First-principles data

Compound  Space group  System  Theory  Result  experiment
NaMgBO3  C2/c  -1% uniaxial strain along [100]  PBE  unit-cell parameter a 5.007 Å; lattice parameter b 8.903 Å; cell length c 5.586 Å; calculated density 2.871 g/cm3; mean nearest-neighbor separation 1.689 Å; minimum first-shell distance around Mg 2.081 Å  NaMgBO3 (C2/c): a = 5.013, b = 8.801, c = 5.528 Å (295 K, powder X-ray diffraction, on the paper's own axes)
Fe₃PtNi₂  C2/m  (001)-plane biaxial strain: +3%  PBE  unit-cell parameter a 8.464 Å; lattice parameter b 3.751 Å; cell length c 5.112 Å; calculated density 10.56 g/cm3; mean nearest-neighbor separation 2.516 Å; minimum first-shell distance around Fe 2.497 Å  -